Computed values

With HSE06, we obtain for a neutral missing Si atom (VSi) (site 2 of 2) in ordered Zr0.5Ti0.5PtSi in P-4m2 (simulation box of 48 atoms) a theoretical maximum bandgap in the neighbourhood of the Fermi energy of 0.673 eV and a theoretical energy of the lowest unoccupied state relative to the highest occupied state of 0.379 eV. With HSE06, we obtain for a Sn substitutional on S (SnS) (site 8 of 8) in ZnS in P3m1 (1 of 24 replaced) (remark: doubtful: the moment doesn't fit the electron count, so bands are partly filled on this k-mesh) a theoretical maximum bandgap in the neighbourhood of the Fermi energy of 0.946 eV, a theoretical energy of the lowest unoccupied state relative to the highest occupied state of 0.000 eV, a total magnetic moment per cell of 1 μB and a maximum local spin moment of 0.306 μB. When undoped ZnS (zincblende, F-43m) is measured, the band gap is 3.8 eV (direct). Calculations on a Ni substitutional on C (NiC) in Si2CN4 in Aea2 (doped with 12.5% nickel) with r2SCAN (remark: doubtful: the cell isn't fully relaxed) yield a theoretical maximum bandgap in the neighbourhood of the Fermi energy of 3.194 eV and a theoretical energy of the lowest unoccupied state relative to the highest occupied state of 1.585 eV. With PBEsol, we obtain for Li3Ta3O8N in P1 (dopants on mutually distant sites) (remark: doubtful) a theoretical maximum bandgap in the neighbourhood of the Fermi energy of 2.266 eV. With GW (G0W0@r2SCAN), we obtain for a neutral I vacancy (site 2 of 2) in ZrS2I2 in P-1 (30-atom cell) a theoretical maximum bandgap in the neighbourhood of the Fermi energy of 1.197 eV and a theoretical energy of the lowest unoccupied state relative to the highest occupied state of 1.160 eV. With B1WC, we obtain for ordered Hf0.8Zr0.2S1.8Se0.2 in P3m1 a theoretical maximum bandgap in the neighbourhood of the Fermi energy of 1.337 eV and a theoretical energy of the lowest unoccupied state relative to the highest occupied state of 1.337 eV. With HSE06, we obtain for a neutral missing Sb atom (VSb) in ordered CsLi2As0.5Sb0.5 in Pmm2 (simulation box of 32 atoms) a theoretical maximum bandgap in the neighbourhood of the Fermi energy of 0.635 eV, a theoretical energy of the lowest unoccupied state relative to the highest occupied state of 0.000 eV, a total magnetic moment per cell of 0.998 μB and a maximum local spin moment of 0.032 μB. Calculations on Ga2Al10SiAs5Sb6 in P3m1 (mid pair) with PBEsol yield a theoretical maximum bandgap in the neighbourhood of the Fermi energy of 0.435 eV and a theoretical energy of the lowest unoccupied state relative to the highest occupied state of 0.000 eV. With CAM-B3LYP, we obtain for ordered Mg0.625Zn0.375O in R-3m a theoretical maximum bandgap in the neighbourhood of the Fermi energy of 7.078 eV and a theoretical energy of the lowest unoccupied state relative to the highest occupied state of 7.078 eV. Calculations on a neutral O interstitial (O_i) in MgIn2Se4 in P-42m (simulation box of 28 atoms) with PBEsol yield a theoretical maximum bandgap in the neighbourhood of the Fermi energy of 0.984 eV and a theoretical energy of the lowest unoccupied state relative to the highest occupied state of 0.984 eV. With GW (G0W0@PBEsol), we obtain for an I substitutional on Br (IBr) in Cs2SnBr2Cl4 in I4/mmm (1 of 8 replaced) (remark: doubtful) a theoretical maximum bandgap in the neighbourhood of the Fermi energy of 3.985 eV. With r2SCAN, we obtain for MgFe2O4 in P2/m a theoretical maximum bandgap in the neighbourhood of the Fermi energy of 2.156 eV and a theoretical energy of the lowest unoccupied state relative to the highest occupied state of 2.156 eV. With r2SCAN, we obtain for In3ZnGa11P15 in P1 a theoretical maximum bandgap in the neighbourhood of the Fermi energy of 1.844 eV and a theoretical energy of the lowest unoccupied state relative to the highest occupied state of 0.000 eV. Calculations on a Cs substitutional on Rb (CsRb) in Rb2NiBr5 in I4mm (1 of 8 replaced) with HSE06 (remark: doubtful) yield a theoretical maximum bandgap in the neighbourhood of the Fermi energy of 1.072 eV. With HSE06, we obtain for a neutral Se vacancy (next to 3 Bi) in BiGaSe3 in P-1 (30-atom cell) a theoretical maximum bandgap in the neighbourhood of the Fermi energy of 0.867 eV and a theoretical energy of the lowest unoccupied state relative to the highest occupied state of 0.867 eV. Calculations on a Bi substitutional on Zn (BiZn) (site 3 of 4) in BeZn4Te5 in R3m (1 of 16 replaced) with HSE06 (remark: doubtful) yield a theoretical maximum bandgap in the neighbourhood of the Fermi energy of 0.267 eV and a total magnetic moment per cell of 1 μB. Calculations on W substituting for Mo (4-fold site) in Ag2Mo2O7 in P-1 (1 in 8) with PBEsol (remark: doubtful: the cell isn't fully relaxed) yield a theoretical maximum bandgap in the neighbourhood of the Fermi energy of 1.212 eV and a theoretical energy of the lowest unoccupied state relative to the highest occupied state of 1.212 eV. Measurements on undoped Ag2Mo2O7 (P-1) find a band gap of 2.63 eV (diffuse reflectance). Calculations on Ag2HgSe2 in C2/m with RS-DDH yield a theoretical maximum bandgap in the neighbourhood of the Fermi energy of 1.489 eV and a theoretical energy of the lowest unoccupied state relative to the highest occupied state of 1.489 eV. Calculations on a two-dimensional structure of ZnIn2S4 with HSE06 (remark: doubtful) yield a theoretical maximum bandgap in the neighbourhood of the Fermi energy of 0.317 eV. With r2SCAN, we obtain for a Cl substitutional on S (ClS) (site 1 of 3) in ordered ZnS0.5Se0.5 in Cm (1 of 9 replaced) a theoretical maximum bandgap in the neighbourhood of the Fermi energy of 1.752 eV and a theoretical energy of the lowest unoccupied state relative to the highest occupied state of 0.000 eV. Calculations on a Gd substitutional on Sc (GdSc) in wolframite-type ScTaO4 (1 of 4 replaced) with HSE06 yield a theoretical maximum bandgap in the neighbourhood of the Fermi energy of 5.759 eV, a theoretical energy of the lowest unoccupied state relative to the highest occupied state of 5.759 eV, a total magnetic moment per cell of 7 μB and a maximum local spin moment of 6.837 μB. With revPBE0, we obtain for MgMn2SnO6 in R3 a theoretical maximum bandgap in the neighbourhood of the Fermi energy of 2.717 eV, a theoretical energy of the lowest unoccupied state relative to the highest occupied state of 2.717 eV and a maximum local spin moment of 4.542 μB. Calculations on a Hg substitutional on Cd (HgCd) in ordered Mg0.5Cd0.5Se0.5Te0.5 in R3m (1 of 16 replaced) with CAM-B3LYP yield a theoretical maximum bandgap in the neighbourhood of the Fermi energy of 4.197 eV and a theoretical energy of the lowest unoccupied state relative to the highest occupied state of 4.197 eV. Calculations on Sn substituting for Bi (site 2 of 2) in BaBiO3 in R3 (1 in 8) with TPSSh yield a theoretical maximum bandgap in the neighbourhood of the Fermi energy of 1.279 eV, a theoretical energy of the lowest unoccupied state relative to the highest occupied state of 0.978 eV, a total magnetic moment per cell of 1 μB and a maximum local spin moment of 0.157 μB.